Simulation summary

AuCsI<sub>2</sub>Pd<sub>5</sub> (P4/mmm)
functional: DFT-r2SCAN
density: 8.71 g/cc
energy relative to the most stable decomposition products: 206 meV per atom
crystal binding energy relative to isolated atoms: 3.28 eV per atom
total DOS at the Fermi energy: 0.89 per eV per atom

ReCuAl (P4/nmm), wavelength: 633, thickness: 10
functional: r2SCAN+rVV10, for the best-conducting or the mean polarisation
lowest plasmon excitation energy (polarization-averaged or polarized along the best-conducting direction): 23.52 eV

Hf2TlS (P-6m2)
functional: DFT-r2SCAN
magnetization M: 0.00 Bohr magnetons per atom

Al<sub>2</sub>LuPt<sub>2</sub> (I4/mmm)
functional: DFT-r2SCAN
spectral width of the hyperbolic region: 0.00 eV
chroma √(a*² + b*²): 25
lightness index L*: 85
a* (CIE 1976 L*a*b*): -1
CIELAB b*: 25
plasma energy (minimum over polarisation directions): 5.64 eV

SbBO3 (P21), gap: HSE06, wavelength: 589, thickness: 500
functional: an independent-particle absorption spectrum (r2SCAN, shifted to HSE06's gap)
calculated absorption onset offset E<sub>onset</sub> − E<sub>g</sub>: 0.06 eV
polarization anisotropy of the absorption onset: 0.38 eV
linear absorption coefficient at a wavelength of 589 nm: 0.00 per μm
theoretical maximum solar cell efficiency for a film 500 nm thick: 0.0 %
optical constant n at 589 nm: 1.96
birefringence Δn at 589 nm: 0.221

Zn<sub>2</sub>NF (zinc nitride fluoride) (Pmc2<sub>1</sub>)
functional: r2SCAN+rVV10
formation energy from the elements: -1.02 eV per atom

AuCdSr (Pnma)
functional: DFT-r2SCAN
density: 8.43 g/cc
energy relative to the most stable decomposition products: -29 meV per atom
crystal binding energy relative to isolated atoms: 2.75 eV per atom
total DOS at the Fermi energy: 0.51 per eV per atom

LaOBr (lanthanum oxybromide) (P4/nmm)
functional: optB86b-vdW
magnetization M: 0.00 Bohr magnetons per atom

Ta2RuPd2 (Immm)
functional: DFT-PBE
formation energy from the elements: -0.36 eV per atom

AuScS2 (P63/mmc), temperature: 300
functional: r2SCAN+rVV10
four-phonon (4ph) share of scattering among the phonons responsible for heat transport at room temperature from the Peierls–Boltzmann equation in r2SCAN: 11 %
Λ<sub>50</sub> at room temperature (phonon BTE, r2SCAN): 23.0 nm

ordered Ba<sub>0.5</sub>Sr<sub>0.5</sub>O (Fd-3m)
functional: DFT-HSE06
magnetization M: 0.00 Bohr magnetons per atom

CPbSc<sub>2</sub> MAX phase
functional: phonons alone in r2SCAN, at 300 K
mean free path of conduction electrons at room temperature with the r2SCAN meta-GGA: 7.9 nm

BiCaNaS<sub>2</sub>Se (Imm2)
functional: r2SCAN+rVV10
density: 4.78 g/cc
energy relative to the most stable decomposition products: 37 meV per atom
crystal binding energy relative to isolated atoms: 3.83 eV per atom

RbTaO<sub>3</sub> (rubidium tantalate) (R3m)
functional: DFT-HSE06
calculated band gap: 3.89 eV

AsKSn (P6<sub>3</sub>mc)
functional: r2SCAN+rVV10, averaged at 300 K
average effective mass of holes: 0.41 m₀

CaCdGe<sub>2</sub>O<sub>6</sub> (R3)
functional: DFT-HSE06
calculated lowest direct bandgap: 4.28 eV

Br<sub>5</sub>I<sub>2</sub>LaRa<sub>2</sub> (P2<sub>1</sub>/m)
functional: r2SCAN+rVV10
formation energy from the elements: -2.27 eV per atom

LaI2Br (Cmcm)
functional: r2SCAN+rVV10
calculated band gap: 2.62 eV

InOsSc<sub>2</sub> (Fm-3m)
functional: anisotropic Eliashberg theory in PBEsol
critical temperature within the anisotropic Migdal–Eliashberg formalism: 0.0 K

ordered Rb<sub>0.25</sub>K<sub>0.25</sub>Na<sub>0.5</sub>Te (P-6m2)
functional: DFT-r2SCAN
volume per atom: 39.9 Å³ per atom

strontium carbide-II
functional: at 0 K, the Pockels tensor
maximum clamped Pockels coefficient r^S: 0.00 pm/V
largest clamped electro-optic figure of merit n³r/ε with ε along the field: 0.00 pm/V
clamped (n³r)_max: 0.0 pm/V

PdRb2I6 (C2/m, No. 12)
functional: r2SCAN+rVV10
density: 4.48 g/cc
crystal binding energy relative to isolated atoms: 2.39 eV per atom

ordered Na<sub>0.5</sub>Li<sub>1.5</sub>ZnCl<sub>4</sub> (P1)
functional: DD-r2SCANH with spin-orbit coupling
calculated band gap: 8.48 eV

BaS<sub>2</sub>Sb<sub>2</sub>Te<sub>2</sub> (P2<sub>1</sub>/m)
functional: DFT-r2SCAN
magnetization M: 0.00 Bohr magnetons per atom

Zn2In(BO3)Br2 (R3)
functional: DFT-r2SCAN
density: 3.68 g/cc
energy relative to the most stable decomposition products: 7 meV per atom
crystal binding energy relative to isolated atoms: 4.15 eV per atom

Hg<sub>2</sub>O<sub>5</sub>Si<sub>2</sub> (C2)
functional: DFT-HSE06
ion-clamped dielectric constant: 2.87
frequency of the lowest-lying optic mode at the zone centre: 49 1/cm
top of the phonon spectrum at Γ with the LO–TO correction applied: 1162 1/cm

Pd<sub>3</sub>SrZn<sub>2</sub> (P-3m1)
functional: DFT-r2SCAN
formation energy from the elements: -0.57 eV per atom

AgCrGeS<sub>4</sub> (Pm)
functional: DFT-r2SCAN
formation energy from the elements: -0.54 eV per atom

HfIrZn (Cmcm)
functional: DFT-r2SCAN
magnetization M: 0.00 Bohr magnetons per atom

CaIrSb (F-43m)
functional: DFT-r2SCAN
logarithmic moment ω<sub>log</sub> of the Eliashberg spectral function at the r2SCAN level: 6.4 meV
intrinsic London penetration depth: 57 nm
ξ<sub>0</sub> (clean limit, r2SCAN): 54 nm
Fermi-surface variation of the superconducting energy gap Δ calculated with r2SCAN: 20 %
r2SCAN-calculated λ × mean-squared phonon energy: 93 meV²

AsPtSr (P6<sub>3</sub>/mmc)
functional: isotropic Eliashberg theory in PBEsol
superconducting transition temperature from isotropic Eliashberg theory: 4.2 K
observed: superconducting temperature 2.4 K (by magnetisation, on a polycrystal)

RbTlPb2F6 (Amm2)
functional: DFT-HSE06
calculated lowest direct bandgap: 4.78 eV